Formula; Space group; Case; observed; Method; Remark; Result
CdFeOS; R3m; -; -; PBE; -; "mean Fermi speed 1.840 10⁵ m/s; spin polarisation of the electronic states near the Fermi level -55.96 %; maximum local spin moment 3.289 μ_B"
CoCuSb6; Pmn2_1; +1.5% uniaxial strain along [010]; -; LDA; -; calculated Eg 0.00 eV
Ti2Ta3C3Sn2; P3m1; -; -; PET-OMat-S (machine-learned potential); -; lowest optical phonon frequency at Γ (imaginary shown as negative) -47.85 1/cm
MgVGeO5; P-1; -; -; PBE+U; -; magnetic moment 0.12 μB/atom
ZrOHCl; Pmm2; -1.6% biaxial strain in the (001) plane; -; PW91; -; "density of electronic states g(E) within roughly 0.2 eV on either side of the Fermi level 0.623 states/eV per atom; mean Fermi speed 2.152 10⁵ m/s"
Ti2Pt3Se10; P-3m1; +2.4% biaxial strain in the (0001) plane, other dimensions held; -; optB88-vdW; doubtful; density of electronic states g(E) within roughly 0.4 eV on either side of the Fermi level 0.312 states/eV per atom
wurtzite aluminum antimonide; -; -; AlSb (F-43m): smallest direct gap = 2.3 eV (300 K); TPSS; -; calculated lowest direct band-gap energy E_dir 1.125 eV
Cd4HgTe5; R3m; -1.6% biaxial strain in the (0001) plane; unstrained Cd4HgTe5 (alloy, F-43m): band gap = 1.05 eV (300 K, optical transmission); revPBE; -; calculated lowest direct band-gap energy E_dir 0.274 eV
Sr2ZrSnO6; Fm-3m; -; -; PBEsol; -; ΔHf -2.86 eV per atom
HfTiS4; P-4m2; -; -; GW (G0W0 from PBE); -; calculated Eg 0.98 eV
GaBNAs; P-6m2; at 1 GPa; -; LDA; -; calculated lowest direct band-gap energy E_dir 0.596 eV
InGa2Al2As5; Cm; -1% biaxial strain in the (001) plane; -; r²SCAN; -; "unit-cell edge length a 13.34 Å; b-axis lattice constant 4.028 Å; cell parameter along the c axis 9.986 Å; calculated density 4.817 g/cm³; avg. NN distance rNN 2.458 Å; minimum first-shell distance around Ga 2.441 Å"
Ge3Si5; Cm; +1.5% uniaxial strain along [100]; -; LDA; -; "strain energy 2.355 meV atom⁻¹; uniaxial stress (+ tensile, − compressive) 2.422 GPa"
Ba2Ag2PAs; P-6m2; -; -; PBEsol; -; lowest optical phonon frequency at Γ (imaginary shown as negative) 68.69 1/cm
Sn3Sb2; Pn-3m; -; -; PBEsol; -; average volume per atom 35.2 Å^3/atom
Mg3ZnO4; Pm-3m; +1% uniaxial strain along [110]; -; PBE; without LO-TO splitting; top zone-centre optical mode 510 1/cm
wurtzite CdS; P63mc; -; static permittivity = 8.9 (hexagonal, single crystal); PBEsol; doubtful; ε(0) 9.6
RuCo2IrSi8; R3m; -; -; PBE; -; ΔHf -0.42 eV per atom
ThRh2; P6_3/mmc; at 3 GPa; -; PBEsol; -; density of electronic states g(E) within roughly 0.2 eV on either side of the Fermi level 0.256 states/eV per atom
Au2In; P6_3/mmc; -; -; LDA; doubtful: it includes the strain energy of another functional's geometry; ΔHf -0.06 eV per atom
ScGaN2; P4/mmm; +1.5% biaxial strain in the (001) plane; -; PBE; -; average volume per atom 11.0 Å^3/atom
Hf3Zr3CN5; Cm; +3% uniaxial strain along [100]; -; PBE; -; average volume per atom 12.3 Å^3/atom
TiSSe; P-3m1; +1% uniaxial strain along [1-100]; -; PBE+D3(BJ); -; average volume per atom 19.3 Å^3/atom
ZrCo6Ge6; P6/mmm; -0.8% biaxial strain in the (11-20) plane; unstrained ZrCo6Ge6 (P6/mmm): a = 5.061, c = 7.808 Å (single crystal, X-ray diffraction), density = 8.45 g/cm³; LDA; -; "unit-cell edge length a 4.926 Å; cell parameter along the c axis 7.552 Å; calculated density 9.151 g/cm³; avg. NN distance rNN 2.387 Å; minimum first-shell distance around Co 2.359 Å; maximum first-shell bond length around cobalt 2.579 Å"
VWN2; R-3m; -; -; PBEsol; doubtful; "density of electronic states g(E) within roughly 0.2 eV on either side of the Fermi level 0.740 states/eV per atom; mean Fermi speed 4.676 10⁵ m/s"
WMoIrPt; Pmm2; -; -; MACE-MPA-0 (machine-learned potential); -; "shear modulus (VRH average) 152.1 GPa; Young's modulus (Voigt–Reuss–Hill average) 394.7 GPa; polycrystalline Poisson's ratio ν (Hill average) 0.298; aggregate compressional wave velocity VP 5.368 km/s; transverse sound velocity vt of the polycrystalline aggregate 2.880 km/s; Debye characteristic temperature from elastic data 387.3 K"
Mg3Li2Au; P-3m1; -0.75% biaxial strain in the (10-10) plane; -; RPBE; -; calculated Eg 0.00 eV
BaIr2P2; I4/mmm; -; -; PBEsol; -; c-axis resistivity–mean free path product 13.84 10⁻¹⁶ Ω m²
Tl2In2IClBr2; P4mm; -; -; PBE; -; ΔHf -0.78 eV per atom
InAlO3; Cm; -; -; PBE; -; electron effective mass 0.26 m0
2H-copper gallium oxide; -; +2% biaxial strain in the (0001) plane; -; r²SCAN; -; "lowest optical phonon frequency at Γ (imaginary shown as negative) 52.32 1/cm; ⟨ε∞⟩ 5.385; isotropically averaged refractive index n(λ → ∞) 2.321"
MgScPtSi; P6_3mc; -3% uniaxial strain along [1-100]; -; PBEsol; -; "density of electronic states g(E) within roughly 0.2 eV on either side of the Fermi level 0.341 states/eV per atom; strain energy 9.404 meV atom⁻¹; uniaxial stress (+ tensile, − compressive) -5.754 GPa"